Calculated properties

| Compound | Space group | System | Theory | Remark | Cell volume per atom [Å³ per atom] | measured |
|---|---|---|---|---|---|---|
| Li2TiMoO6 | P4/mmm | - | r²SCAN | - | 11.2 | - |
| YAlGa | Cmcm | - | SevenNet-l3i5 (machine-learned potential) | - | 20.9 | - |
| Zr3WMo2N6 | P3m1 | at 5 GPa | r²SCAN | - | 11.0 | - |
| WMo2 | C2/m | under biaxial strain of +2% in the (001) plane | EAM (force field) | - | 16.1 | - |
| Zn2GeSiN4 | P2_1 | - | LDA | - | 10.5 | - |
| AgAl | P-6m2 | under biaxial strain of +1.6% in the (0001) plane | LDA | - | 16.0 | unstrained AgAl (R-3m): volume 17.18 Å³/atom (diffraction) |
| Cr2F5 | C2/c | - | PET-OMat-S (machine-learned potential) | - | 13.7 | volume 12.85 Å³/atom (diffraction) |
| Cu | - | - | r²SCAN | - | 11.5 | volume 11.60 Å³/atom (diffraction) |
| Zn2SSe | P3m1 | under biaxial strain of +0.75% in the (0001) plane | MACE-MPA-0 (machine-learned potential) | - | 22.2 | - |
| Sr2Bi2O5 | P2_1/c | - | MACE-MPA-0 (machine-learned potential) | - | 18.3 | - |
| Na2SeO | P31m | - | GGA-PBE | - | 20.2 | - |
| Zn5Se2Te3 | R3m | under biaxial strain of -2.4% in the (0001) plane | MACE-MPA-0 (machine-learned potential) | - | 26.5 | - |
| ZrFeH2 | Cmmm | - | PET-OMat-S (machine-learned potential) | - | 9.0 | - |
| Ag3LiZn2S4 | Imm2 | at 5 GPa | CHGNet 0.3.0+D3(BJ) (machine-learned potential) | - | 17.1 | - |
| rock-salt NiO | - | - | PW91 | doubtful | 9.0 | volume 9.11 Å³/atom (diffraction) |
| CuInCl4 | P2/m | - | LDA | - | 21.2 | - |